DFT results

DFT-LDA predicts that SiSe2 in I-42d has an energy of formation of -0.4 eV/atom. Measurements on SiSe2 (phase not stated) find a formation enthalpy of -177.6 kJ/mol (single crystal, 298.15 K, fluorine combustion calorimetry). WC predicts that a sheet of SnZrS2Te2 (+0.75% biaxial strain in its plane) has a density of states within about 0.2 eV of the Fermi level of 0.273 states/eV per atom, an energy relative to the unstrained cell of 0.997 meV/atom and a mean in-plane stress, positive in tension of 0.527 N/m. SevenNet-0 (machine-learned potential) predicts that ZrTiO4 in P-4m2 (at 6 GPa) has a volume of 10 Å³/atom. vdW-DF-cx predicts that MgHgS2 in R3m (+1.5% biaxial strain in the (0001) plane) has an energy relative to the unstrained cell of 3.109 meV/atom and a mean in-plane stress, positive in tension of 1.354 GPa. SevenNet-l3i5 (machine-learned potential) gives ordered SnSe0.5Te0.5 in No. 123 (at 1.5 GPa) a volume of 29 Å³/atom. DFT (PBE) predicts that Li2Sr2PAs in Pmm2 has a volume of 24 Å³/atom. r2SCAN meta-GGA predicts that ordered W0.5Mo0.5S0.5Te1.5 in No. 156 (-1.2% biaxial strain in the (0001) plane) has a hole mass (harmonic mean over directions) of 1.316 m_e. DFT (PBE) gives ScSi4Zr3 in No. 44 (+2% biaxial strain in the (001) plane) a longest distance from Sc to its first shell of neighbours of 2.946 Å and a strain normal to the (001) plane of -0.857 %. DFT (PBEsol) predicts that rock-salt InN in Fm-3m (-1.6% uniaxial strain along [001]) has a lowest optical phonon at the zone centre (negative if imaginary) of 254.0 cm⁻¹. PET-MAD-S 1.6 (machine-learned potential) gives N4Sn3 in No. 159 a shear modulus (Hill average) of 46.56 GPa, a Young's modulus (Hill average) of 123.5 GPa, an elastic constant C11 of 185.3 GPa, an elastic constant C12 of 90.22 GPa, an elastic constant C13 of 82.97 GPa and an elastic constant C33 of 187.1 GPa. Experimentally, N4Sn3 (γ, spinel, Fd-3m) has a shear modulus of 64 GPa (nanoindentation). DFT (PBEsol) gives ordered Ta0.25Nb0.75 in No. 225 (+1% biaxial strain in the (001) plane) a volume of 18 Å³/atom. WC predicts that GeN2OTi in No. 9 (+0.75% shear strain between [001] and [100]) (remark: doubtful) has a mean electron mass of 2.16 m_e. WC gives AlCo2Cu2 in No. 44 (-1.5% uniaxial strain along [100]) a density of states within about 0.2 eV of the Fermi level of 0.661 states/eV per atom, a spin polarisation near the Fermi level of -36.15 % and a largest spin moment on one atom of 1.471 μB. MACE-MPA-0 (machine-learned potential) gives CCr4N7Ti4 in No. 38 a shear modulus (Hill average) of 87.81 GPa, a Young's modulus (Hill average) of 226.0 GPa, a Poisson's ratio (Hill average) of 0.287, a longitudinal speed of sound in a polycrystal of 7.024 km/s, a transverse speed of sound in a polycrystal of 3.841 km/s and an elastic Debye temperature of 615.7 K. r2SCAN meta-GGA gives ordered Sn0.25Ge0.25Si0.5O2 in No. 44 (+1.5% uniaxial strain along [010]) a volume of 9 Å³/atom. r2SCAN meta-GGA predicts that Bi2O2Te in No. 139 has a computed band gap of 0.2 eV. DFT (PBEsol) gives O3SiZn in No. 72 (-1.5% biaxial strain in the (001) plane) an energy relative to the unstrained cell of -0.271 meV/atom and a mean in-plane stress, positive in tension of 0.004 GPa. PET-OMat-S (machine-learned potential) gives Ba10P5ClBr4 in R-3m an energy of formation of -1.7 eV/atom. DFT (PBE) gives K2La2O10Zr3 in No. 139 a density of 4.961 g/cm³, a mean distance to the nearest neighbour of 2.181 Å, a lattice constant a of 4.101 Å, a lattice constant c of 31.44 Å and a mean distance from the Zr site to its first shell of neighbours of 2.026 Å. DFT (PBE) gives Hf2CrGa3 in Pbcm a largest spin moment on one atom of 2.090 μB. DFT-LDA predicts that alpha-Cl2Mg has a volume of 21 Å³/atom. Measurements on it find a volume of 21.88 Å³/atom (diffraction). MACE-MPA-0 (machine-learned potential) gives YInGa2O6 in R3 a bulk modulus of 163 GPa. DFT-LDA gives C5Ti6 in No. 12 a density of states within about 0.4 eV of the Fermi level of 0.328 states/eV per atom. DFT (PBEsol) predicts that ordered MgGe0.5Si0.5O3 in No. 146 has a lowest optical phonon at the zone centre (negative if imaginary) of 241.6 cm⁻¹, a mean electronic relative permittivity of 3.398, a long-wavelength refractive index (mean over directions) of 1.843 and a birefringence (extraordinary less ordinary index) of -0.076.